Compound  Symmetry  System  Theory  Remark  Result  observed
Cd4IrAuIn2  P-6m2, No. 187  -  PET-MAD-S 1.6 (machine-learned potential)  -  C44 19.45 GPa; Poisson's ratio (Hill) 0.373; v_L (polycrystal) 3.385 km/s; shear sound speed (polycrystalline) 1.525 km/s; Θ_D (elastic) 186.8 K  -
Ca4Mg4Si3Ge  I4mm, No. 107  +1% biaxial strain in the (001) plane  PET-MAD-S 1.6 (machine-learned potential)  -  energy relative to the unstrained structure 1.423 meV atom⁻¹; average of the two in-plane principal stresses (tension taken as positive) 0.955 GPa  -
SrAg2GeS4  Pmn21  +1.5% biaxial strain in the (100) plane  r²SCAN  -  computed band gap E_g 1.7 eV  unstrained SrAg2GeS4 (tetragonal Ag2BaGeS4 type, I-42m): band gap = 1.73 eV (powder, diffuse reflectance)
Nb3Mo2Cu2  R3m, No. 160  -  PET-OMAD-S (machine-learned potential)  -  V/N 16 Å^3/atom  -
HI3  P21/m  at 6 GPa  r2SCAN+D3(BJ)  -  V/N 27 Å^3/atom  -
La4Zn2Ga  R-3m, No. 166  -  PET-MAD-S 1.6 (machine-learned potential)  -  V/N 29 Å^3/atom  -
Sn3SiS4Se4  P2/m, No. 10  -0.75% biaxial strain in the (100) plane  PBE0  -  computed band gap E_g 2.0 eV  -
Ge2SeTe  -  sheet, +1.5% uniaxial strain along a shortest lattice vector  LDA  -  directional harmonic mean hole mass ⟨1/m_h*⟩⁻¹ 0.122 mₑ; energy relative to the unstrained structure 1.216 meV atom⁻¹; uniaxial stress (tension positive) 0.653 N/m  -
PtNO2F6  Cmmm  -  TM  -  D(E) averaged from about 0.2 eV below to about 0.2 eV above E_F 0.611 states/eV per atom; spin polarization around the Fermi energy -83.90 %; maximum local spin moment 0.467 μB  -
Co4Ni  Immm  +2% biaxial strain in the (100) plane  GGA-PBEsol  -  maximum first-shell bond length around nickel 2.490 Å; strain component in the direction normal to (100) -1.227 %  -
Cd3Hg2S5  Imm2  -  Stillinger-Weber (force field)  -  V/N 25 Å^3/atom  -
Li2Ti7Nb6O30  P3, No. 143  -4.5% uniaxial strain along [1-100], other dimensions held  HSE  -  computed band gap E_g 4.0 eV  -
Ca2VO4  I4/mmm  -  GGA-PBEsol  -  density 3.974 g cm⁻³; ⟨d_NN⟩ 1.993 Å; unit cell dimension a 3.704 Å; c lattice constant 11.88 Å; mean bond length between the Ca site and its 9 nearest neighbours 2.547 Å  -
NiFe2Se4  C2/m, No. 12  -1.5% biaxial strain in the (001) plane  GGA-PBEsol  -  net spin moment 0.2 μ_B/atom  -
C4H10N4O2  P-1, No. 2  at 4 GPa  r2SCAN+D3(BJ)  doubtful: the cell isn't fully relaxed  electron effective mass 2.07 mₑ  -
Hf2Co2Pt  P4/mbm, No. 127  -  GGA-PBEsol  -  D(E) averaged from about 0.2 eV below to about 0.2 eV above E_F 0.969 states/eV per atom; spin polarization around the Fermi energy 5.34 %; G_H 54.83 GPa; aggregate Young's modulus Y (VRH) 150.4 GPa; C11 271.8 GPa; C12 155.8 GPa  -